DFT results

formula; symmetry; system; measured; theory; remark; result
Al3As2Sb; C222, No. 21; -; -; PBEsol; -; volume per atom 24.9 Å³/atom
NiAs-type AuSn; -; uniaxial strain ε = +2% along [1-100]; -; MS2; -; "density of electronic states g(E) within roughly 0.2 eV on either side of the Fermi level 0.329 states/eV per atom; mean Fermi velocity ⟨v_F⟩ 11.26 10⁵ m/s"
WZrTe4; -; isolated sheet; -; PET-MAD-S 1.6 (machine-learned potential); -; enthalpy of formation -0.48 eV atom⁻¹
Ru7Rh; Amm2, No. 38; +3.6% [001]/[100] shear strain; -; vdW-DF2; -; density of electronic states g(E) within roughly 0.2 eV on either side of the Fermi level 0.885 states/eV per atom
ReAg; Pm-3m, No. 221; -; -; r²SCAN+rVV10; -; "density of electronic states g(E) within roughly 0.2 eV on either side of the Fermi level 0.900 states/eV per atom; mean Fermi velocity ⟨v_F⟩ 5.152 10⁵ m/s"
WNb2VO8; Pm, No. 6; uniaxial strain ε = -1.5% along [100]; -; PBEsol; -; "unit cell dimension a 4.745 Å; b 2.861 Å; lattice parameter c 9.727 Å; ρ_calc 6.900 g/cm³; mean nearest-neighbour distance 1.967 Å; shortest center-to-vertex distance in the O coordination polyhedron 1.906 Å"
Li2NiMn3O8; R-3m, No. 166; biaxial ε_∥ = -1%, (0001) plane; -; LDA+U; "not the ground state; doubtful: it includes the strain energy of another functional's geometry"; elastic strain energy -3.577 meV atom⁻¹
In2GaBTe6; P-6m2, No. 187; -; -; r²SCAN+rVV10; -; density of electronic states g(E) within roughly 0.2 eV on either side of the Fermi level 0.347 states/eV per atom
Sn2STe; -; isolated sheet, +1% in-plane biaxial strain; -; LAK; -; conduction band minimum below the vacuum level 3.29 eV
MgSnN2; P3m1; -; -; PBE; doubtful; "G_H 56.31 GPa; VRH Young's modulus 144.9 GPa; single-crystal elastic constant C11 203.2 GPa; single-crystal elastic constant C12 86.32 GPa; single-crystal elastic constant C13 62.60 GPa; single-crystal elastic constant C33 191.9 GPa"
W2MoS5Se; -; isolated sheet; -; HSE06@PBE; doubtful; conduction band minimum below the vacuum level 3.66 eV
cubic perovskite SrTiO3; -; -; band gap = 3.2 eV (powder, photoelectrochemical photocurrent spectrum); LDA (VWN); -; calculated band gap 1.73 eV
NiRu3Al3; Cm, No. 8; with the lattice vectors of NiCu3Al3; -; PBE; -; calculated band gap 0.00 eV
L12 LaPb3; -; -; volume = 30.16 Å³/atom (diffraction); PBE; -; volume per atom 30.8 Å³/atom
Fe2CoNi; Pmmm; +1% biaxial strain in the (001) plane; -; LDA; -; "unit cell dimension a 2.438 Å; b 3.469 Å; lattice parameter c 4.811 Å; ρ_calc 9.358 g/cm³; mean nearest-neighbour distance 2.379 Å; shortest center-to-vertex distance in the Fe coordination polyhedron 2.353 Å"
BeBrCl; Pbam, No. 55; uniaxial strain ε = -3% along [001]; -; HSE06@PBE; -; calculated minimum direct energy gap 7.145 eV
VAs; P63/mmc, No. 194; -; VAs (Pnma): density = 6.28 g/cm³; PBE; -; "ρ_calc 6.847 g/cm³; mean nearest-neighbour distance 2.504 Å; unit cell dimension a 3.279 Å; lattice parameter c 6.557 Å; average distance from the As site to its 6 nearest neighbors 2.504 Å"
Cs2NaCoF6; Fm-3m, No. 225; -; -; PBEsol; doubtful; volume per atom 16.1 Å³/atom
NaCrSe2; C2/m, No. 12; -; -; PBE; "not the ground state; doubtful"; effective mass of electrons 0.50 m0
BaNi2P2; I4/mmm, No. 139; -; -; revPBE; -; density of electronic states g(E) within roughly 0.2 eV on either side of the Fermi level 0.753 states/eV per atom
WMoS3O; Imm2, No. 44; -; -; PBEsol; doubtful: the cells may differ in a second way, such as a distortion that only some of them made, so their differences needn't come from the stated change; enthalpy of formation -0.75 eV atom⁻¹
Co4GeSi3; R3, No. 146; -; -; PBEsol; -; "unit cell dimension a 6.256 Å; lattice parameter c 7.712 Å; ρ_calc 7.483 g/cm³; mean nearest-neighbour distance 2.313 Å; shortest center-to-vertex distance in the Ge coordination polyhedron 2.347 Å; distance from germanium to the furthest atom in its first coordination sphere 2.756 Å"
Y4Te3; R-3m, No. 166; -; -; r²SCAN+rVV10; -; volume per atom 30.3 Å³/atom
tetragonal PbTiO3; -; uniaxial strain ε = -0.75% along [110]; -; PBE; -; "elastic strain energy 0.423 meV atom⁻¹; stress along the uniaxial loading direction (positive for tension) -1.266 GPa"
BaSrTi2O6; Fm-3m, No. 225; -; -; PET-OMat-S (machine-learned potential); doubtful: the cells may differ in a second way, such as a distortion that only some of them made, so their differences needn't come from the stated change; energy difference ΔE with respect to the Amm2 ordered configuration 12.13 meV atom⁻¹
SrHfSb2Se2; P4mm; -; -; PET-OMAD-S (machine-learned potential); without LO-TO splitting; ω_max(Γ) 170 cm^-1
KCuWCl6; F-43m, No. 216; -; -; SevenNet-0 (machine-learned potential); -; volume per atom 26.5 Å³/atom
NaO; P-62m, No. 189; -; volume = 12.40 Å³/atom (diffraction); PBE; -; volume per atom 12.8 Å³/atom
ZrVN2; P-6m2, No. 187; -; -; SevenNet-0 (machine-learned potential); -; "G_H 90.93 GPa; VRH Young's modulus 245.3 GPa; single-crystal elastic constant C11 385.4 GPa; single-crystal elastic constant C12 198.8 GPa; single-crystal elastic constant C13 189.3 GPa; single-crystal elastic constant C33 529.1 GPa"
InGaS3; R3c, No. 161; -; InGaS3 (P61): band gap = 2.73 eV (imaging spectroscopic ellipsometry); HSE06@PBE; doubtful: the step to a band edge, which was taken from another method's bands, may not hold here; calculated minimum direct energy gap 1.088 eV
wurtzite BP; P63mc; -; BP (F-43m): smallest direct gap = 4.25 eV (film, photo- and electroreflectance); LDA; -; calculated minimum direct energy gap 2.722 eV
InGaSSe; Pm, No. 6; uniaxial strain ε = +1.5% along [100]; -; r²SCAN+D4; -; harmonic mean of the directional hole effective masses 0.296 m0